Simulation summary

Task: estimate the r2SCAN meta-GGA result for MgZn3O4 in P4/mmm.
Answer: volume 9.6 Å³/atom

Task: estimate the Stillinger-Weber (force field) result for zinc-blende ZnS in #216 (-3.6% biaxial strain parallel to (001)).
Answer: volume 19.3 Å³/atom
In experiments on unstrained ZnS (F-43m), the volume is 20.51 Å³/atom (diffraction).

Task: estimate the DFT (PBEsol) result for SrTiO3 (strontium titanate) in #38.
Answer: volume 11.9 Å³/atom
Measurements on SrTiO3 (Pm-3m) find a volume of 11.85 Å³/atom (diffraction).

Q: What does PET-MAD-S 1.6 (machine-learned potential) give for Ga6N2As3Sb in #156?
A: The volume is 19.7 Å³/atom.

Q: What does DFT (PBE) give for Sc2Ru3Ni3C2 in #115 (-2% biaxial strain parallel to (001))?
A: The volume is 12.3 Å³/atom.

Task: estimate the DFT (PBEsol) result for K2GaBO4 in F-43m (at 5 GPa).
Answer: volume 13.0 Å³/atom

Q: What does DFT-LDA give for γ-Nb4N3 in #139?
A: The volume is 11.5 Å³/atom.

Q: What does MACE-MPA-0+D3(BJ) (machine-learned potential) give for Janus SnSSe in P3m1 (at 1 GPa)?
A: The volume is 23.2 Å³/atom.

Task: estimate the DFT (PBE) result for hexagonal copper(II) selenide (+3% biaxial strain parallel to (0001)).
Answer: volume 21.6 Å³/atom
In experiments on unstrained CuSe (P63/mmc), the volume is 19.31 Å³/atom (diffraction).

Q: What does DFT-LDA give for beta-gallium(II) sulfide in #194?
A: The volume is 20.8 Å³/atom.
Measurements on GaS (P63/mmc) find a volume of 21.57 Å³/atom (diffraction).

Task: estimate the r2SCAN meta-GGA result for Pd in Fm-3m (at 2.5 GPa).
Answer: volume 14.8 Å³/atom
Experimentally, Pd (Fm-3m) at ambient pressure has a volume of 14.71 Å³/atom (diffraction).

Task: estimate the AM05 result for ordered ZnTe0.5S0.25Se0.25 in #5 (Amm2-ordered).
Answer: volume 24.5 Å³/atom

Q: What does DFT (PBE) give for ordered NaBiS1.5Se0.5 in #44 (+0.8% strain applied along the [001] axis)?
A: The volume is 24.9 Å³/atom.

Q: What does DFT-LDA give for B1 lead selenide (+3% strain applied along the [110] axis)?
A: The volume is 27.7 Å³/atom.
In experiments on unstrained PbSe (Fm-3m), the volume is 28.45 Å³/atom (120 K, diffraction).

Q: What does MACE-MPA-0 (machine-learned potential) give for Na5NiSO2 in #123 (+1% biaxial strain parallel to (100))?
A: The volume is 20.1 Å³/atom.
Measurements on unstrained Na5NiSO2 (P4/mmm) find a volume of 18.99 Å³/atom (diffraction).

Q: What does PET-OMAD-S (machine-learned potential) give for Nb2CP MAX phase?
A: The volume is 13.3 Å³/atom.